Simulation summary

Ag2Au2CaBa [P-3m1, trigonal], at 8 GPa
functional: LDA (VWN)
D(E) averaged from about 0.2 eV below to about 0.2 eV above EF: 0.308 states/eV per atom

Ni4N (tetranickel nitride) [Pm-3m, cubic], +2.4% biaxial strain in the (001) plane
functional: MS-B86bl
remark: doubtful: the cells may be in different spin or electronic states, so their differences needn't come from the stated change
D(E) averaged from about 0.2 eV below to about 0.2 eV above EF: 1.365 states/eV per atom
spin polarisation near the Fermi level: -50.56 %
largest local magnetic moment (spin contribution): 0.805 Bohr magnetons

Sr4Te2BrCl3 [Cm, monoclinic]
functional: PET-OMat-S+D3(BJ) (machine-learned potential)
bulk modulus B0: 34 GPa

Ba3HfTi2O9 [P-3m1]
functional: DFT (PBEsol)
G_VRH: 112.1 GPa
VRH-averaged elastic modulus E: 277.5 GPa
elastic tensor component C11: 326.7 GPa
elastic tensor component C12: 102.2 GPa
elastic tensor component C13: 101.2 GPa
elastic tensor component C33: 325.3 GPa

TiMoGe2Si2 [Amm2]
functional: DFT (r2SCAN)
remark: without LO-TO splitting
highest phonon wavenumber at q = 0 (without LO–TO splitting): 338 cm^-1

Ga2Cu2CaSr [P-3m1, trigonal]
functional: DFT (LDA)
calculated band gap: 0.00 eV

OsTaLiSi [F-43m, cubic]
functional: MS0
electron band mass: 0.31 mₑ

Ag3AsS4 [I-42m]
functional: DFT (LDA)
V/N: 21.2 Å3/atom
experiment: Ag3AsS4 (Pmn21): volume 22.33 Å³/atom (diffraction)

Sc2S [P-3m1, trigonal]
functional: DFT (r2SCAN)
E_form: -1.42 eV/atom

Ru5TaSi4 [P4/mmm, tetragonal]
functional: hybrid DFT (HSE06)
V/N: 12.8 Å3/atom

SrCO3 (strontium carbonate) [P21/m, monoclinic]
functional: DFT (PBEsol)
E_form: -2.36 eV/atom
experiment: SrCO3 (Pnma): formation enthalpy -1220.1 kJ/mol (298 K)

HfNb5 [C2/m, monoclinic], -1% uniaxial strain along [100]
functional: HSE12s+SOC
calculated band gap: 0.00 eV

15R-ZnS [R3m], +3% biaxial strain in the (0001) plane
functional: PET-MAD-S 1.6 (machine-learned potential)
V/N: 20.4 Å3/atom
experiment: unstrained ZnS (15-layer polytype, R3m): volume 19.85 Å³/atom (diffraction)

PtIr2Cr3Zr6 [Cmmm, orthorhombic]
functional: PET-OMat-S (machine-learned potential)
G_VRH: 51.57 GPa
VRH-averaged elastic modulus E: 137.8 GPa
highest Γ-point phonon frequency of the simulation cell: 222.1 cm^-1
formation energy referenced to the P4/mmm phases of Zr2CrPt and Zr2CrIr: 2.384 meV per atom
νH: 0.336
polycrystalline longitudinal sound velocity: 4.552 km/s

CuIrW [P4/nmm, tetragonal], on the lattice of RuIrCu
functional: OFR2
D(E) averaged from about 0.2 eV below to about 0.2 eV above EF: 0.646 states/eV per atom

Ba2LiNTe [P4/mmm, tetragonal]
functional: PET-OMAD-S (machine-learned potential)
elastic tensor component C44: 32.35 GPa
νH: 0.171
polycrystalline longitudinal sound velocity: 4.028 km/s
isotropic aggregate VS: 2.538 km/s
Debye temperature derived from elastic moduli: 278.4 K

SnBa3S4 [Pmm2, orthorhombic], at 8 GPa
functional: DFT (r2SCAN)
min. optical phonon freq. at Γ (imag. as negative): 30.64 cm^-1
orientationally averaged electronic relative permittivity εr,∞: 6.846
directionally averaged long-wavelength refractive index: 2.616

AlPtZr [P63/mmc, hexagonal]
functional: hybrid DFT (HSE06)
min. optical phonon freq. at Γ (imag. as negative): 47.71 cm^-1

HfGeO4 [Pmmm]
functional: DFT (PBEsol)
min. optical phonon freq. at Γ (imag. as negative): 61.66 cm^-1

Sn5Si3 [P-43m, cubic]
functional: SOGGA
bulk modulus B0: 57 GPa

Cl (elemental chlorine) [Fmmm, orthorhombic], at 2 GPa
functional: HSE06+D3(BJ)
calculated band gap: 2.41 eV

CoGaF6 [R-3, rhombohedral]
functional: DFT (r2SCAN)
largest local magnetic moment (spin contribution): 3.218 Bohr magnetons

Nb3HfC2N2 [P3m1, trigonal]
functional: MACE-MPA-0 (machine-learned potential)
remark: without LO-TO splitting
highest phonon wavenumber at q = 0 (without LO–TO splitting): 452 cm^-1

AgSbTe2 (silver antimony ditelluride) [Pnma, orthorhombic]
functional: BLYP
remark: doubtful: it includes the strain energy of another functional's geometry
E_form: -0.01 eV/atom
experiment: AgSbTe2 (Fm-3m): formation enthalpy -44.5 kJ/mol (298 K, EMF)

SnCaAg2Se4 [I-42m, tetragonal]
functional: hybrid DFT (HSE06)
calculated band gap: 1.58 eV

Na6Ga2As3P [Cm]
functional: DFT (r2SCAN)
remark: without LO-TO splitting
highest phonon wavenumber at q = 0 (without LO–TO splitting): 293 cm^-1

Cd2Sn2AsBiSb2 [C2, monoclinic]
functional: DFT (r2SCAN)
D_calc: 6.054 g cm⁻³
nearest-neighbor distance averaged over all atoms: 2.728 Å
a: 14.29 Å
lattice constant b: 6.500 Å
cell length c: 6.530 Å
β angle of the conventional unit cell: 116.5 deg

ZnCuAgGeTe4 [I-4, tetragonal]
functional: DFT (r2SCAN)
D(E) averaged from about 0.2 eV below to about 0.2 eV above EF: 0.068 states/eV per atom

Cd2ZnTe3 [Cmc21, orthorhombic]
functional: bond-order (force field)
V/N: 31.7 Å3/atom

Pb2CdMgP4 [I-4, tetragonal]
functional: hybrid DFT (HSE06)
E_form: -0.07 eV/atom

Pd2Ta [Immm, orthorhombic], -2.25% biaxial strain in the (100) plane, other dimensions held
functional: vdW-DF-cx
D(E) averaged from about 0.2 eV below to about 0.2 eV above EF: 0.554 states/eV per atom
⟨vF⟩: 5.326 10⁵ m/s
energy relative to the unstrained structure: 28.57 meV per atom
direction-averaged in-plane stress σip (positive for tension): -13.92 GPa

ScZrCu2Ga2 [P-6m2], on the lattice of YZrCu2Ga2
functional: DFT (r2SCAN)
bulk resistivity at room temperature: 85.4 micro-ohm cm